First-principles data

TiNa₂K₂Te₄ in No. 21, +1% equibiaxial strain in (100) by MACE-MPA-0+D3(BJ) (machine-learned potential) => volume 37 Å³ per atom
ZnS in No. 166 by rVV10 => volume 21 Å³ per atom [experiment: ZnS (8-layer polytype, P63mc): volume = 19.71 Å³/atom (diffraction)]
LaPt4Zn in F-43m by DFT-r2SCAN => density of states within about 0.2 eV of the Fermi level 0.337 states/eV per atom, Drude plasma energy (mean over directions) 3.979 eV, resistivity times mean free path, ρλ (mean over directions) 18.19 10⁻¹⁶ Ω m²
AlInCu₆ in No. 187 by rMS-RPBEl => energy of formation -0.1 eV per atom
Ta₂SrS₆ in No. 162 by r²SCAN+D3(BJ) => computed band gap 1.6 eV
VTiHf₂N in No. 123 by rev-vdW-DF2 => density of states within about 0.2 eV of the Fermi level 0.874 states/eV per atom
1T-SiTe₂, uniaxial strain ∥ [112̄0]: -2% by DFT (LDA) => computed band gap 0.0 eV
CaTl2O2 in R-3m by r²SCAN+D3(BJ) => computed band gap 2.0 eV